TaOs$_{2}$Al (Fm$\bar{3}$m), on the lattice of VOs2Al
functional: DFT-PBEsol
density of states within about 0.2 eV of the Fermi energy: 0.069 states/eV per atom

VW$_{3}$ (Cmmm), +0.5% biaxial strain in the (001) plane
functional: DFT (r2SCAN)
density of states within about 0.2 eV of the Fermi energy: 0.457 states/eV per atom

PtO$_{2}$ (Fm$\bar{3}$m)
functional: DFT (r2SCAN)
remark: doubtful
density of states within about 0.2 eV of the Fermi energy: 0.520 states/eV per atom

fcc Sb
functional: DFT (LDA)
density of states within about 0.2 eV of the Fermi energy: 0.686 states/eV per atom
Fermi velocity averaged over the Fermi surface: 13.99 10⁵ m/s

Pt$_{5}$InP (P4/mmm)
functional: DFT (LDA)
density of states within about 0.2 eV of the Fermi energy: 0.197 states/eV per atom

BaCaNI (Pmm2), at 2 GPa
functional: DFT-PBE
density of states within about 0.2 eV of the Fermi energy: 0.136 states/eV per atom

PtPdNi$_{2}$Si$_{4}$ (Pm), +1.5% uniaxial strain along [010]
functional: RPBE
density of states within about 0.2 eV of the Fermi energy: 0.281 states/eV per atom

zinc-blende CuO
functional: DFT-PBE
density of states within about 0.2 eV of the Fermi energy: 1.210 states/eV per atom
Fermi velocity averaged over the Fermi surface: 2.717 10⁵ m/s
G$_{VRH}$: 14.63 GPa
Young's modulus (Voigt–Reuss–Hill average): 42.36 GPa
energy difference ΔE with respect to the P42/mmc phase: 141.8 meV per atom
lab value: CuO (C2/c): shear modulus 47 GPa (polycrystal, measured elastic data extrapolated to full density), Young's modulus 125 GPa (polycrystal, measured elastic data extrapolated to full density)

CsAgF$_{3}$ (I4/mcm)
functional: DFT-PBEsol
density of states within about 0.2 eV of the Fermi energy: 0.226 states/eV per atom

TiVCSi (R3m), on the lattice of ZrVCSi
functional: DFT (r2SCAN)
density of states within about 0.2 eV of the Fermi energy: 0.890 states/eV per atom
Fermi velocity averaged over the Fermi surface: 2.695 10⁵ m/s

NbVO$_{4}$ (Cmmm)
functional: DFT-PBE
density of states within about 0.2 eV of the Fermi energy: 0.557 states/eV per atom
spin polarization ratio near the Fermi energy: 84.48 %
maximum local spin moment: 1.597 μ_B

zinc-blende GaBi
functional: DFT-PBE
density of states within about 0.2 eV of the Fermi energy: 0.124 states/eV per atom

HfNbC$_{2}$ (R$\bar{3}$m), on the lattice of TaNbC2
functional: DFT (LDA)
density of states within about 0.2 eV of the Fermi energy: 0.275 states/eV per atom

CdCuO$_{2}$ (P4/mmm)
functional: DFT-PBE
density of states within about 0.2 eV of the Fermi energy: 0.195 states/eV per atom
Fermi velocity averaged over the Fermi surface: 6.155 10⁵ m/s
G$_{VRH}$: 47.20 GPa
Young's modulus (Voigt–Reuss–Hill average): 126.9 GPa
C11: 280.9 GPa
C12: 166.5 GPa

PbSi3C3Sn (P3m1)
functional: DFT (LDA)
density of states within about 0.2 eV of the Fermi energy: 0.237 states/eV per atom

ZrN (Fm$\bar{3}$m), on the lattice of TiN
functional: DFT (r2SCAN)
density of states within about 0.2 eV of the Fermi energy: 0.251 states/eV per atom
Fermi velocity averaged over the Fermi surface: 12.55 10⁵ m/s
G$_{VRH}$: 254.0 GPa
Young's modulus (Voigt–Reuss–Hill average): 674.1 GPa
C11: 1452 GPa
C12: 249.5 GPa
lab value: unstrained ZrN (fcc, Fm-3m): Young's modulus 510 GPa; unstrained ZrN (rock salt, Fm-3m): shear modulus 153 GPa (average shear modulus)